SevenNet-l3i5 (machine-learned potential) predicts that LaNaO₆Ta₂ (P4/mmm, tetragonal) has an elastic constant C44 of 31.08 GPa.
PET-MAD-S 1.6 (machine-learned potential) gives MgSTe₅Zn₅ (P3m1, trigonal) (cell parameters taken from CdZn₅STe₅) an elastic constant C44 of 17.59 GPa, a Poisson's ratio (Hill average) of 0.292, a longitudinal speed of sound in a polycrystal of 3.838 km/s, a transverse speed of sound in a polycrystal of 2.080 km/s and an elastic Debye temperature of 227.6 K.
DFT-r2SCAN predicts that rutile HfO₂ has an elastic constant C44 of 109.2 GPa and a Poisson's ratio (Hill average) of 0.294. Experimentally, HfO2 (phase not stated) has a Poisson's ratio of 0.25 (bulk value).
DFT-PBE predicts that wurtzite InSb (P6₃mc, hexagonal) (remark: doubtful) has an elastic constant C44 of 15.30 GPa, a Poisson's ratio (Hill average) of 0.289, a Vickers hardness (empirical estimate) of 2.706 GPa, a longitudinal speed of sound in a polycrystal of 3.350 km/s, a transverse speed of sound in a polycrystal of 1.825 km/s and an elastic Debye temperature of 182.7 K. As measured, InSb (F-43m) has a Poisson's ratio of 0.298 (isotropic average of measured elastic constants), a Knoop hardness of 2.2 GPa, a longitudinal speed of sound of 3.8 km/s and a transverse speed of sound of 1.91 km/s (293 K). As measured, InSb (zincblende, F-43m) has a Debye temperature of 200 K (from elastic constants).